Calculated properties

crystal & space group & system & method & remark & top optical phonon [cm-1] & observed \\
\hline
MgZnO2 & Cmmm & biaxial ε∥ = -0.8%, (001) plane & PET-OMAD-S (machine-learned potential) & without LO-TO splitting & 594 & - \\
Si3C5 & P-43m & biaxial ε∥ = -1.5%, (001) plane & GFN1-xTB (tight binding) & without LO-TO splitting & 849 & - \\
Sb2STe2 & R3m & - & PBE+D3 & without LO-TO splitting & 205 & - \\
PbZnSeTe & P3m1 & - & SevenNet-l3i5 (machine-learned potential) & without LO-TO splitting & 176 & - \\
CdZnSi2O6 & R3 & - & MACE-MPA-0 (machine-learned potential) & without LO-TO splitting & 749 & - \\
fluorite-type SrF2 & - & - & PBEsol & without LO-TO splitting & 283 & highest zone-centre phonon = 383 cm⁻¹ (fluorite, 300 K) \\
β-MoSi2 & P6_222 & biaxial ε∥ = +3%, (0001) plane & PBE & without LO-TO splitting & 406 & unstrained MoSi2 (I4/mmm): highest zone-centre phonon = 440 cm⁻¹ (Raman scattering) \\
RbCd2AsS & I-4m2 & - & PET-MAD-S 1.6 (machine-learned potential) & without LO-TO splitting & 316 & - \\